Computed values

| formula | symmetry | system | functional | remark | result | experiment |
|---|---|---|---|---|---|---|
| trigonal LaTiSbO₆ | #149 | - | r2SCAN+rVV10 | - | V/N 13.5 Å3/atom | - |
| NaBaAl4O6N | P63mc | - | r2SCAN | - | magnetization M 0.00 μ_B/atom | - |
| ZnAlSbI | P-3m1 | - | HSE06 | - | computed E_gap 1.20 eV | - |
| tetragonal Ti₅Nb₂C₂N₆ | #139 | - | a learned potential, which relaxed it where DFT didn't | - | volume after relaxation with a machine-learning potential only 10.33 Å3/atom; energy of formation from structural optimisation using only a machine-learning force field -1.314 eV atom⁻¹; distance to the convex hull for the structure optimised solely with a machine-learnt potential 145 meV atom⁻¹ | - |
| rhombohedral CoAl₃O₆ | #146 | (0001) surface plane, non-spin-polarized | r2SCAN | may be polar | E_surf 2.16 J/m² | - |
| BaPdAl | Cmcm | - | r2SCAN | - | E_f -0.56 eV atom⁻¹ | - |
| YIr | Cmcm | (010) surface | r2SCAN+rVV10 | - | E_surf 1.38 J/m² | - |
| FeSi4P4 | P1 | - | HSE06 | - | computed smallest direct gap 2.08 eV | smallest direct gap 1.29 eV (powder, diffuse reflectance) |
| hexagonal LaIr₃Ga₂ | #191 | - | r2SCAN | - | E_f -0.75 eV atom⁻¹ | - |
| LaF3 | P-3c1 | - | r2SCAN | - | V/N 13.8 Å3/atom | volume 13.69 Å³/atom (diffraction) |
| trigonal Y₂UO₆ | #164 | - | r2SCAN | - | ⟨γ⟩_Wulff 0.91 J/m²; fractional area of the dominant set of symmetry-equivalent faces on the Wulff polyhedron 86 %; flatness of the crystal's equilibrium form 1; elongation of the crystal's equilibrium form 1.29; sphericity of the equilibrium crystal shape 0.83; nanoparticle formation energy (size 5 nm) -3.614 eV atom⁻¹ | - |
| GaN: GaN with 4 H added, structure 7e2d38 | - | - | r2SCAN | - | energy relative to the starting structure -4.80 eV | - |
| LaZrTaO6 | P312 | ion: Mn4+ | r2SCAN+U, scaled to measurement | - | Mn⁴⁺ R-line energy (r²SCAN+U) 1.87 eV | - |
| orthorhombic KThPt₂ | #59 | (001) surface plane | r2SCAN+rVV10 | - | E_surf 0.23 J/m² | - |
| orthorhombic NbReSe₄ | #31 | - | optB86b-vdW | - | V/N 21.4 Å3/atom | - |
| SiMe3(NCC(F)(F)F), 100 °C | - | - | PySCF (B3LYP, small basis) | - | transition state energy ETS on the oxide surface 0.87 eV; reaction energy ΔE on oxide -0.67 eV; log10 of the coated area fraction on the slower surface -11.8 | - |
| SrAl2S4 | Cccm | - | r2SCAN | - | mass density 2.70 g/cc; decomposition energy ΔEd (compound minus competing phases) 9 meV atom⁻¹; cohesive energy per atom 4.66 eV atom⁻¹ | - |
| Cd2(PO4)(OH) | P21/m | - | r2SCAN+rVV10 | - | mass density 5.16 g/cc; decomposition energy ΔEd (compound minus competing phases) 48 meV atom⁻¹; cohesive energy per atom 4.34 eV atom⁻¹ | - |
| tetragonal Pt₂B₂N | #139 | - | PBE | - | mass density 9.73 g/cc; decomposition energy ΔEd (compound minus competing phases) 362 meV atom⁻¹; cohesive energy per atom 6.06 eV atom⁻¹; N(EF) 0.23 per eV per atom | - |
| hexagonal Sc₂Pt | #189 | - | r2SCAN | - | mass density 7.73 g/cc; decomposition energy ΔEd (compound minus competing phases) 54 meV atom⁻¹; cohesive energy per atom 5.56 eV atom⁻¹; N(EF) 1.06 per eV per atom | - |
| orthorhombic Li₂SnS₃ | #44 | - | HSE06 | - | computed E_gap 2.63 eV | Li2SnS3 (monoclinic, C2/c): band gap 2.38 eV |
| ZnBeS2 | Pna21 | P on S's site | the study of a defect (r2SCAN+rVV10, against HSE06's band edges, with one trapped carrier's self-interaction removed) | - | defect formation energy E_f (EF at midgap, most favorable chemical potentials) 0.46 eV | - |
| trigonal CsCdPO₄ | #159 | - | r2SCAN+rVV10 | - | E_f -2.22 eV atom⁻¹ | - |
| triclinic B₄O₅S | #1 | - | r2SCAN+D4 | - | mass density 2.03 g/cc | - |
| trigonal Ta₄Hg₂C₃ | #164 | - | r2SCAN | - | V/N 14.2 Å3/atom | - |
| rhombohedral AgTi₂NbS₆ | #148 | (0001) surface plane | r2SCAN+rVV10 | - | E_surf 0.48 J/m² | - |
| orthorhombic AlTeI | #59 | - | HSE06 | - | computed E_gap 1.20 eV | - |
| monoclinic ordered Sn₀.₅Ge₀.₅O | #5 | - | vdW-DF3-opt2 | - | mass density 5.09 g/cc | - |
| orthorhombic TbNiGe₂ | #63 | (131) surface plane | RPBE | - | E_ads(N) from RPBE -0.03 eV | - |
| CdCl2 | C2/m | - | r2SCAN+D4, averaged at 300 K | - | mean hole effective mass mh* 2.79 m₀ | - |
| ZnO grown in a hydrogen ambient (10^−0.5 bar, 400 °C, anion share 0.9) with Li at a doping level of 10^20.7 cm⁻³ and given a post-growth anneal at 400 °C | - | - | Our DFT code (r2SCAN) | hydrogen from H2 or its compound with the anion, whichever gives it the lower chemical potential | electron chemical potential at 300 K 0.0580 eV; log₁₀ of the solute saturation concentration in cm⁻³ 19.22; solute supersaturation Δμ 0.201 eV | - |
| HfO2: monoclinic HfO2 with 1 Al added, and 1 Hf and 2 O removed, in charge state +1, structure 1634bb | - | - | Our DFT code (PBEsol) | - | energy relative to the starting structure -0.20 eV | - |